formula; symmetry; system; theory; remark; result; lab value
tetragonal SnCdSe₂; #123; lattice fixed to that of SnGeSe₂; DFT-PBE; -; "density of electronic states g(E) within roughly 0.2 eV on either side of the Fermi level 0.196 states/eV per atom; mean Fermi velocity ⟨vF⟩ 7.076 10⁵ m/s"; -
trigonal GaAlN₂; #156; +3% (0001) biaxial strain, out-of-plane dimension fixed; PET-MAD-S 1.6 (machine-learned potential); -; "strain energy 29.02 meV/atom; average in-plane stress (σxx + σyy)/2 (tensile > 0) 13.35 GPa"; -
GST-124 (GeSb₂Te₄); -; ultrathin sheet; PBE+SOC; doubtful; workfunction 5.00 eV; -
hexagonal scandium monotelluride (ScTe); #194; +2% axial strain in the [0001] direction; DFT-PBEsol; -; volume 24.5 Å3/atom; unstrained ScTe (P63/mmc): volume 24.71 Å³/atom (293 K, diffraction)
rhombohedral Bi₂PbSnO₆; #148; -; SevenNet-l3i5 (machine-learned potential); -; "Hill-averaged shear modulus GH 28.98 GPa; Young's modulus (Voigt–Reuss–Hill average) 75.25 GPa; elastic stiffness c11 115.4 GPa; elastic stiffness c12 66.83 GPa; elastic stiffness c13 27.50 GPa; elastic stiffness c33 97.34 GPa"; -
trigonal SiGe₃; #156; -; PET-OMat-S (machine-learned potential); -; volume 22.9 Å3/atom; -
triclinic RbKAs₂F₁₂; #2; lattice fixed to that of CsKAs₂F₁₂; AM05; -; hole effective mass (harmonic mean over directions) 5.334 m_e; -
Ba2FeNbO6; P4/mmm; +3% biaxial strain in the (001) plane; DFT-PBE; -; magnetization M 0.43 μB per atom; -
CdZnSSe; P3m1; -; DFT-PBE; -; formation enthalpy -0.66 eV atom⁻¹; -
rhombohedral Sc₂InAlN₄; #166; +2% axial strain in the [0001] direction; PET-OMat-S (machine-learned potential); -; "strain energy 5.198 meV/atom; uniaxial stress σ (positive in tension) 7.425 GPa"; -
monoclinic HfSn₂S₆; #12; P = 3 GPa; PBE+D3(BJ); -; "longest S bond length in the first coordination shell 2.590 Å; volume change -7.180 %"; -
T2-MgAl₂C₂; -; biaxial ε∥ = +1.2%, (0001) plane; DFT-PBE; -; "hole effective mass (harmonic mean over directions) 0.620 m_e; strain energy 4.088 meV/atom; average in-plane stress (σxx + σyy)/2 (tensile > 0) 4.458 GPa"; -
ZnSnN2; R3m; at 10 GPa; PBE+D3; -; volume 13.1 Å3/atom; -
InGaSeTe; P-6m2; -0.5% biaxial strain in the (0001) plane; PBE+D3(BJ); -; (0001) out-of-plane strain 0.397 %; -
monoclinic BaSrGa₄Te₈; #5; uniaxial ε_[001] = +1.5%, ε⊥ = 0; DFT-PBEsol; -; strain energy 1.023 meV/atom; -
hexagonal NbWS₄; #187; -; DFT-PBE; doubtful: it includes the strain energy of another functional's geometry; formation enthalpy -0.95 eV atom⁻¹; -
orthorhombic CoNi₃Si₈; #47; -; DFT-PBE; doubtful; density of electronic states g(E) within roughly 0.4 eV on either side of the Fermi level 0.215 states/eV per atom; -
Zr5Al2C3; R-3m; -; SevenNet-l3i5 (machine-learned potential); -; lowest Γ-point phonon frequency excluding acoustic modes (imaginary reported as negative) 53.38 1/cm; -
cadmium(II) iodide (CdI₂); -; ultrathin sheet, +4% equibiaxial in-plane strain; vdW-DF2; -; lowest Γ-point phonon frequency excluding acoustic modes (imaginary reported as negative) 43.91 1/cm; -
orthorhombic ZrNbTi₂Si₄; #25; -; WC; -; density of electronic states g(E) within roughly 0.2 eV on either side of the Fermi level 0.553 states/eV per atom; -
trigonal W₃TaFe₈; #156; -; SevenNet-0 (machine-learned potential); -; bulk modulus B 242 GPa; -
CdCuO2; P3m1; -; rSCAN; -; magnetization M 0.24 μB per atom; -
LaIn3; Pm-3m; -; PET-OMAD-S (machine-learned potential); -; lowest Γ-point phonon frequency excluding acoustic modes (imaginary reported as negative) 72.27 1/cm; -
trigonal Ge₁₁C; #156; -; DFT-PBE; -; lowest Γ-point phonon frequency excluding acoustic modes (imaginary reported as negative) 39.87 1/cm; -